{"compound": "CuFe2VS4", "space_group": "Fmm2", "method": "r2SCAN+rVV10", "cell volume per atom [Å³/atom]": 19}
{"compound": "Ag2LaO4", "space_group": "I41/a", "method": "GGA-PBE", "cell volume per atom [Å³/atom]": 14}
{"compound": "WMoNi2P4", "space_group": "Pmmn", "method": "r²SCAN", "cell volume per atom [Å³/atom]": 13}
{"compound": "RbBeH3", "space_group": "Pm-3m", "experiment": "RbBeH3 (P21/c): volume 19.37 Å³/atom (diffraction)", "method": "r²SCAN", "cell volume per atom [Å³/atom]": 11}
{"compound": "NaLiV2O6", "space_group": "C2", "experiment": "NaLiV2O6 (C2/c): volume 13.27 Å³/atom (diffraction)", "method": "r²SCAN", "cell volume per atom [Å³/atom]": 13}
{"compound": "Ba5PtAs3", "space_group": "P63/mcm", "method": "r²SCAN", "cell volume per atom [Å³/atom]": 35}
{"compound": "Lu2TaO4(AsO4)", "space_group": "I-4m2", "method": "r²SCAN", "cell volume per atom [Å³/atom]": 13}
{"compound": "FeTiO3", "space_group": "Cc", "experiment": "FeTiO3 (R-3): volume 10.53 Å³/atom (diffraction)", "method": "r2SCAN+U", "cell volume per atom [Å³/atom]": 11}
{"compound": "RbPaS3", "space_group": "Cmcm", "method": "r²SCAN", "cell volume per atom [Å³/atom]": 29}
{"compound": "AcGe", "space_group": "Cmcm", "method": "r²SCAN", "cell volume per atom [Å³/atom]": 30}
{"compound": "BaPb2MgF8", "space_group": "P4/mmm", "method": "HSE06", "cell volume per atom [Å³/atom]": 15}
{"compound": "HgCo2S4", "space_group": "Fd-3m", "method": "GGA-PBE", "cell volume per atom [Å³/atom]": 17}
{"compound": "MgIrO3", "space_group": "P-1", "method": "r2SCAN+rVV10", "cell volume per atom [Å³/atom]": 10}
{"compound": "Cs2KAgF6", "space_group": "Fm-3m", "experiment": "volume 19.31 Å³/atom (diffraction)", "method": "GGA-PBE", "cell volume per atom [Å³/atom]": 21}
{"compound": "Fe3Co2RhSi2", "space_group": "P-4m2", "method": "r²SCAN", "cell volume per atom [Å³/atom]": 11}
{"compound": "Tl2CdSnSe4", "space_group": "Cmcm", "method": "r2SCAN+rVV10", "cell volume per atom [Å³/atom]": 28}
{"compound": "BaMg2P2", "space_group": "P-3m1", "method": "GGA-PBE", "cell volume per atom [Å³/atom]": 25}
{"compound": "Cs3NiO2(O2)2", "space_group": "P1", "method": "r2SCAN+U", "cell volume per atom [Å³/atom]": 23}
{"compound": "SbSBrCl6", "space_group": "P-1", "method": "r2SCAN+D4", "cell volume per atom [Å³/atom]": 30}
{"compound": "Ca2MnSbO6", "space_group": "P21/c", "method": "GGA-PBE", "cell volume per atom [Å³/atom]": 12}
{"compound": "GdAu", "space_group": "Pmma", "experiment": "GdAu (Pm-3m): volume 23.19 Å³/atom (diffraction)", "method": "r²SCAN", "cell volume per atom [Å³/atom]": 24}
{"compound": "LaMnSiN", "space_group": "P4/nmm", "method": "r²SCAN", "cell volume per atom [Å³/atom]": 16}
{"compound": "LuPdAl", "space_group": "P-62m", "method": "GGA-PBE", "cell volume per atom [Å³/atom]": 19}
{"compound": "CsMnTe2", "space_group": "I-4m2", "method": "r²SCAN", "cell volume per atom [Å³/atom]": 38}
{"compound": "UCoSi", "space_group": "Pnma", "method": "r²SCAN", "cell volume per atom [Å³/atom]": 17}
{"compound": "RaIn2Po4", "space_group": "Fddd", "method": "r²SCAN", "cell volume per atom [Å³/atom]": 44}
{"compound": "Mn7O6F2", "space_group": "Imm2", "method": "r2SCAN+U", "cell volume per atom [Å³/atom]": 13}
{"compound": "CuBr", "space_group": "I4/m", "experiment": "CuBr (F-43m): volume 23.03 Å³/atom (diffraction)", "method": "r2SCAN+D4", "cell volume per atom [Å³/atom]": 20}
{"compound": "iron oxybromide (FeOBr)", "space_group": "P21/c", "method": "r2SCAN+rVV10", "cell volume per atom [Å³/atom]": 21}
{"compound": "Cd2FeOCl5", "space_group": "C2/m", "method": "r2SCAN+U", "cell volume per atom [Å³/atom]": 27}
{"compound": "monoclinic SrBiO3", "experiment": "volume 15.38 Å³/atom (diffraction)", "method": "r2SCAN+D3", "cell volume per atom [Å³/atom]": 15}
{"compound": "K2W3Mo3Se6", "space_group": "P31m", "method": "r2SCAN+rVV10", "cell volume per atom [Å³/atom]": 24}